Simulation summary

[r2SCAN molecular dynamics] HfO₂, O PKA, monoclinic baddeleyite, a < b < c, β = 99°, PKA coordinated by 4 Hf, 192-atom supercell at 0 K, recoil direction about 3° from [010] and 48° from the direction to a bonded neighbor, impact parameter 0.4 Å to the O atom 2.7 Å ahead (remark: this method missed its lab check in oxides; may be off, as a trajectory didn't conserve energy well; from the kinematics of one head-on collision with a free atom): minimum H ion energy to give the threshold recoil (for any lasting damage) = 106 eV, minimum He ion energy to give the threshold recoil (for any lasting damage) = 37.0 eV, minimum B ion energy to give the threshold recoil (for any lasting damage) = 24.6 eV, minimum F ion energy to give the threshold recoil (for any lasting damage) = 23.9 eV, minimum Ar ion energy to give the threshold recoil (for any lasting damage) = 29.0 eV, minimum As ion energy to give the threshold recoil (for any lasting damage) = 40.9 eV
[r2SCAN+rVV10//rev-vdW-DF2] reaction Ru(cymene)* → Ru* + cymene* on Ru(10-11), cymene: p-cymene (remark: the same calculation in rev-vdW-DF2 missed its lab check; the path may rise further; only an estimate, as no saddle converged): activation barrier from the adsorbed reactant = 1.19 eV
[scalar-relativistic PBE0] an isolated pair of neutral Li and Cs atoms, lowest electronic state found, relative to the separate atoms (remark: not checked against measurements): interaction energy (1.4 Å apart) = 13.39 eV, interaction energy (1.5 Å apart) = 9.747 eV, interaction energy (1.6 Å apart) = 7.146 eV, interaction energy (1.8 Å apart) = 3.980 eV, interaction energy (2 Å apart) = 2.339 eV, interaction energy (2.2 Å apart) = 1.396 eV
[ωB97M-V//r2SCAN+rVV10] tricarbonyl(1,3-cyclohexadiene)ruthenium adsorbed on Si(100)-(2×1), with one OH and one H on each dimer, and every OH on the same side of the row, not dissociated, surface concentration 0.85E14 cm-2 (remark: not checked against measurements): adsorption energy (negative if bound) = -0.67 eV
[harmonic transition-state theory on r2SCAN+rVV10//rev-vdW-DF2] dissociation of adsorbed CH₃ into adsorbed CH₂ and H on Mo/N-terminated β-Mo₂N(001) (remark: the same calculation in rev-vdW-DF2 missed its lab check on barriers): log10 of the forward rate constant in s⁻¹ (200 °C) = 6.7, log10 of the forward rate constant in s⁻¹ (300 °C) = 7.8, log10 of the forward rate constant in s⁻¹ (400 °C) = 8.6, log10 of the backward rate constant in s⁻¹ (300 °C, per site at unit coverages) = 4.9
[transition-state theory on optB88-vdW//r2SCAN+rVV10] methylated amorphous SiO₂ with 2.8 Si-CH₃/nm² and 1.4 OH/nm² (model of SiOCH), reaction C4H10O3P* + H2O → BuPO3H2 + OH* at a full inhibitor layer of butylphosphonic acid (bound by BuPO3H2 + OH* → PC4H10O3* + H2O; 0.7 per nm²), 1.45 nm² periodic slab, gas held at 10 Pa (remark: r2SCAN+rVV10 missed its lab check on layers' densities and losses; one patch of a glass that a learned potential made; the adsorbed product is no minimum; the products lie above the transition state; the saddle covers only an earlier part of the step; the slab may have a lower form): log10 of the net rate per site in s⁻¹, ignoring competing reactions (150 °C) = -2.1, log10 of the net rate per site in s⁻¹, ignoring competing reactions (250 °C) = -1.6, log10 of the net rate per site in s⁻¹, ignoring competing reactions (350 °C) = -1.2, log10 of the net rate per site in s⁻¹, ignoring competing reactions (450 °C) = -0.9
[r2SCAN+rVV10] single Cu adatom on bare CoSi2(111), ending in a Si-Co-Si trilayer (remark: this method missed its lab check on barriers): hopping diffusion barrier in the easiest direction = 1.174 eV
[LDA on r2SCAN+rVV10 geometries] Mg impurity replacing Hf at the 180° DW on (010) in the polar o-phase (Pca2_1) of Hf₀.₅Zr₀.₅O₂, sign change of the tetragonal order parameter at a locally Pbca wall, polar sheets in register, layer-by-layer cation order along c, charge -2 defect at (x, y, z) = (0, 0, 0) of the nonpolar parent cell, one every 53 Å² of wall, O crosses the metal plane during wall migration (remark: not checked against measurements): barrier for the same area of wall without the defect = 0.766 eV
[B2GP-PLYP-D3(BJ)//ωB97X-D3(BJ)] gas-phase dissociative electron attachment e⁻ + BMe2(iPr) → BMe(iPr)⁻ + CH3 (remark: not checked against measurements): thermochemical threshold energy at 0 K = 4.28 eV
[HSE] 4H-SiC, Bi-on-C substitution (BiC), polytype: 4H, site: C (hexagonal), charge: +1 e (remark: from a small supercell, whose images affect the defect strongly): on-site force constant of Bi (softest direction) = 27.8 eV/Å², on-site force constant of Bi (intermediate direction) = 28.2 eV/Å², on-site force constant of Bi (stiffest direction) = 28.2 eV/Å²
[r2SCAN + spin-orbit coupling] MoNi3 [Pmmn], with the a axis shorter than b (remark: not checked against measurements): electron-phonon coupling constant λ = 0.322, transport electron-phonon coupling constant λ_tr (along a) = 0.343, transport electron-phonon coupling constant λ_tr (along b) = 0.312, transport electron-phonon coupling constant λ_tr (along c) = 0.338, logarithmic average phonon energy ω_log = 21.8 meV
[rev-vdW-DF2//r2SCAN+rVV10] non-crystalline Al₂O₃ with 7.2 surface OH groups per square nanometer, bis(tert-butylimido)bis(dimethylamido)molybdenum adsorbed on a full inhibitor layer of aniline (bound by aniline + OH* → C6H6N* + H2O; 4.5 per nm²), A = 1.11 nm² per cell (remark: not checked against measurements; crowded by its periodic images; one patch of a glass that a learned potential made; the slab has a lower form): molecular adsorption energy (negative if bound) = -0.72 eV
[r²SCAN] Σ25(430)[001] symmetric tilt GB in fcc Au (remark: not checked against measurements; may depend on the cell's size): work of separation = 1.87 J/m²
[r²SCAN] O diffusion along the Σ5 (210)[001] symmetric tilt grain boundary in fcc Rh (remark: this method missed its lab check): activation energy including any defect formation (along [001]) = 0.86 eV, activation energy including any defect formation (along [1-20]) = 1.06 eV, activation energy in the easiest direction minus the bulk's = -0.67 eV, activation energy in the easiest direction minus the bulk's, plus the segregation energy = -2.16 eV
[HSE06 ΔSCF on r2SCAN geometries] amorphous mixed oxide of indium, gallium and zinc in the atomic proportions 2:1:1, O atom (of those within 4 Å) whose 1s level changes most at an O vacancy holding one H (charge -1; with two electrons trapped on metals) (remark: not checked against measurements; a learned potential made the glass; without the cell's charged background, about 0.2 eV higher per unit of positive charge; most sites may ionize in a larger cell; some sites aren't minima in HSE06; some sites include a lasting rearrangement of the glass; most sites are probably less stable than at charge +1): core-level O 1s binding-energy shift (relative to its element's mean in the defect-free film, mean over 17 sites) = -0.15 eV, core-level O 1s binding-energy shift (relative to its element's mean in the defect-free film, lowest of 17 sites) = -1.02 eV, core-level O 1s binding-energy shift (relative to its element's mean in the defect-free film, highest of 17 sites) = 0.64 eV, core-level O 1s binding-energy shift (relative to its element's mean in the defect-free film, mean over the 4 sites where it's bonded to 2 In and 1 Ga) = 0.12 eV, core-level O 1s binding-energy shift (relative to its element's mean in the defect-free film, mean over the 3 sites where it's bonded to 3 In) = -0.81 eV
[transition-state theory with Eckart tunneling on ωB97M-V//ωB97X-D3(BJ)] gas-phase reaction between AlF₃ and atomic H yielding AlF₂ and HF by abstraction: log10 of the reaction probability per collision (100 °C, high-pressure limit) = -13.2, log10 of the reaction probability per collision (200 °C, high-pressure limit) = -10.7, log10 of the reaction probability per collision (300 °C, high-pressure limit) = -9.1, log10 of the reaction probability per collision (400 °C, high-pressure limit) = -8.0
[r2SCAN with HSE06 band edges] zinc-blende Ge₀.₅Si₀.₅, Rh-on-Si substitution (RhSi), chemical potentials referenced to the elemental phases (remark: not checked against measurements): formation energy with Fermi level in mid gap = 0.88 eV, most stable charge with Fermi level in mid gap = 0.00 e
[r2SCAN+rVV10] initially clean Ge(100)-p(2×2) with buckled dimers after adsorption of 9.4 N atoms per nm², reaction N(g) → N(surface), surface area of 1.28 nm² per cell (remark: this method missed its lab check on metals; a rebuilt layer, which a real surface needn't reach): mean reaction energy (from zero up to this coverage) = -4.74 eV
[rev-vdW-DF2] MoCp adsorbed on Mo(110) precovered with 10.7 O per nm², in-plane cell area 1.12 nm² (remark: this method missed its lab check on clean surfaces; the layer has a lower arrangement that the search missed; it binds differently on the clean surface): change in adsorption energy from the clean surface (positive if weaker) = 0.17 eV
[binary-encounter-Bethe (BEB) theory on Hartree-Fock orbitals with an ωB97M-V threshold] gaseous W(NH2), name: amidotungsten (remark: not checked against measurements; Hartree-Fock's electronic state may differ from DFT's; a ground state's spin is unsure): peak total electron-impact ionization cross section = 8.60 Å², electron energy at the peak of the ionization cross section = 61 eV
[r²SCAN] an extra H atom in amorphous Ta36Si14N50, in one cell, at the highest saddle of the easiest endless path, with nearby atoms N 1.24, N 1.44, Ta 2.02 Å away, without zero-point energy (remark: not checked against measurements; for H in metallic glasses such barriers are mostly above the measured ones; a learned potential made the glass): activation energy of permeation (per atom, from H2 gas) = 1.03 eV, activation energy of diffusion = 1.62 eV
[detailed balance with unit sticking on optB88-vdW//rev-vdW-DF2] N₂* on Si-terminated t-MoSi₂(112) (remark: the same calculation in rev-vdW-DF2 missed its lab check on binding energies): log10 of the desorption rate constant in s⁻¹ (200 °C) = 11.7, log10 of the desorption rate constant in s⁻¹ (300 °C) = 11.9, log10 of the desorption rate constant in s⁻¹ (400 °C) = 11.9
[r²SCAN] AuTe2I [Pmma], axes b < c < a (remark: without dispersion, so weakly bound layers or chains may lie too far apart): lattice constant a = 12.984 Å, lattice constant b = 4.094 Å, lattice constant c = 4.810 Å; vs experiment: a = 12.579, b = 4.056, c = 4.741 Å (diffraction, on the paper's own axes)
[ωB97M-V//ωB97X-D3(BJ)] vapor-phase elimination of atomic H from GeHFCl to give GeFCl (remark: not checked against measurements): bond dissociation energy at 0 K = 1.09 eV